First-principles data

1. ordered Pb<sub>3</sub>MgTe<sub>0.5</sub>S<sub>0.5</sub>Se<sub>3</sub> (space group #107): DFT-PBEsol volume 27 Å³ per atom
2. Ga<sub>3</sub>AuAs<sub>2</sub>Se<sub>2</sub> (space group #115): rev-vdW-DF2 lowest optical phonon at the zone centre (negative if imaginary) -104.8 cm⁻¹
3. Al<sub>3</sub>As<sub>2</sub>Sb (space group #164): PET-OMat-S (machine-learned potential) lowest optical phonon at the zone centre (negative if imaginary) 51.19 cm⁻¹
4. DyPo (space group #166), ε<sub>biax</sub> = +2.4% in the (11-20) plane: SCAN+rVV10 density of states within about 0.4 eV of the Fermi level 1.215 states/eV per atom, largest spin moment on one atom 4.331 μB
5. Co<sub>3</sub>NiPt<sub>2</sub> (space group #12): PET-OMat-S (machine-learned potential) energy of formation 0.0 eV per atom
6. Au<sub>2</sub>Cs<sub>3</sub>I (space group #15): DFT-PBEsol energy of formation -0.7 eV per atom
7. Co<sub>4</sub>TaSi<sub>5</sub> (space group #123): DFT-PBEsol density of states within about 0.2 eV of the Fermi level 0.681 states/eV per atom, shear modulus (Hill average) 47.73 GPa, Young's modulus (Hill average) 133.8 GPa, elastic constant C11 280.5 GPa, elastic constant C12 206.7 GPa, elastic constant C13 184.6 GPa
8. Mn3Co5Pt2 (space group P3m1): PET-OMat-S (machine-learned potential) elastic constant C44 89.34 GPa, Poisson's ratio (Hill average) 0.267, longitudinal speed of sound in a polycrystal 5.312 km/s, transverse speed of sound in a polycrystal 2.996 km/s, elastic Debye temperature 435.1 K
9. ZrAg<sub>2</sub>MgSe<sub>4</sub> (space group #82): HSE12s (remark: without LO-TO splitting) top optical phonon 274 cm⁻¹
10. SC16 gallium arsenide: HISS computed smallest direct gap 0.336 eV [experiment: GaAs (F-43m): band gap 1.42 eV (298 K, direct)]
11. Gd2S3-type Y2O3 (space group Pnma), +1.6% biaxial strain in the (001) plane, other dimensions held: PET-MAD-S 1.6 (machine-learned potential) energy relative to the unstrained cell 7.340 meV/atom, mean in-plane stress, positive in tension 5.453 GPa
12. SnCu<sub>6</sub> (space group #166): PET-OMat-S (machine-learned potential) lowest optical phonon at the zone centre (negative if imaginary) 78.07 cm⁻¹
13. Mo<sub>2</sub>W<sub>2</sub>AlTa (space group #139): DFT (r2SCAN) volume 16 Å³ per atom
14. Nb<sub>3</sub>B<sub>4</sub> (space group #71), ε<sub>biax</sub> = +1.6% in the (010) plane: PET-MAD-S 1.6 (machine-learned potential) volume 11 Å³ per atom [experiment: unstrained Nb3B4 (Immm): volume 10.97 Å³/atom (diffraction)]
15. Fe<sub>2</sub>Ba<sub>2</sub>OSe<sub>2</sub>Cl<sub>2</sub> (space group #139): DFT (r2SCAN) elastic constant C13 32.54 GPa, elastic constant C33 82.21 GPa, elastic constant C44 29.22 GPa, largest spin moment on one atom 3.525 μB, Poisson's ratio (Hill average) 0.340
16. Co5Cu2Ti7 (space group P4/mmm): DFT-PBEsol energy of formation -0.3 eV per atom
17. GaCo<sub>9</sub>Sc<sub>2</sub> (space group #123): DFT (r2SCAN) (remark: doubtful: it includes the strain energy of another functional's geometry) energy of formation 0.0 eV per atom
18. magnesium hexafluorozirconate (space group #123), +2.4% biaxial (001) strain at constant perpendicular cell length: DFT-PBEsol energy relative to the unstrained cell 12.44 meV/atom, mean in-plane stress, positive in tension 5.283 GPa
19. In2GaSe2S (space group P3m1), +2.4% shear strain between [1-100] and [0001]: r2SCAN+D3(BJ) hole mass (harmonic mean over directions) 0.293 m_e, energy relative to the unstrained cell 0.494 meV/atom, shear stress 0.265 GPa
20. Cu<sub>3</sub>Ni<sub>6</sub>Ru<sub>4</sub>Co<sub>2</sub> (space group #12): PBEsol+DMFT computed band gap 0.0 eV
21. AlIrLa (space group #189): hybrid DFT (HSE06) density of states within about 0.2 eV of the Fermi level 0.531 states/eV per atom
22. Sn<sub>2</sub>TiBaO<sub>6</sub> (space group #99), in the BaZrSn<sub>2</sub>O<sub>6</sub> lattice: DFT-PBEsol mean distance to the nearest neighbour 2.128 Å, mean distance from the Ti site to its 6 nearest neighbours 2.069 Å
23. Ba<sub>4</sub>GeTeIBr (space group #74), Imma-type order, 100% pairs of dissimilar atoms: hybrid DFT (HSE06) energy relative to the P2/m order 4.598 meV/atom
24. NiPtFe<sub>3</sub>Mn (space group #25), at 5 GPa: DFT-PBEsol (remark: doubtful) net moment 0.9 μB per atom
25. SrHOI (space group #186): DFT-PBEsol computed band gap 3.5 eV
26. WRuNi2Ge2 (space group P4mm): hybrid DFT (HSE06) energy of formation -0.1 eV per atom
27. Ag<sub>2</sub>RuO<sub>2</sub>F<sub>4</sub> (space group #12), ε<sub>biax</sub> = -3% in the (010) plane: PET-OMat-S (machine-learned potential) (remark: doubtful: it relaxed to a cell whose proportions differ from the given one's by over 8%) volume 18 Å³ per atom
28. Pd<sub>2</sub>CoTi<sub>2</sub>Si<sub>4</sub> (space group #164): DFT-PBEsol density of states within about 0.2 eV of the Fermi level 0.593 states/eV per atom, shear modulus (Hill average) 20.08 GPa, Young's modulus (Hill average) 57.81 GPa, elastic constant C11 235.4 GPa, elastic constant C12 127.3 GPa, elastic constant C13 119.2 GPa
29. quaternary Heusler SnCoRhMn (space group #216): DFT (r2SCAN) volume 14 Å³ per atom
30. ordered Ga<sub>0.8</sub>Al<sub>0.2</sub>As<sub>0.4</sub>Sb<sub>0.6</sub> (space group #44), ε<sub>biax</sub> = -1% in the (100) plane: PET-OMAD-S (machine-learned potential) volume 26 Å³ per atom
31. Al<sub>2</sub>AgSe<sub>4</sub> (space group #111): DFT-PBEsol energy of formation -0.6 eV per atom
32. AgPd<sub>2</sub>Ba<sub>2</sub> (space group #15): HSE12 computed band gap 0.0 eV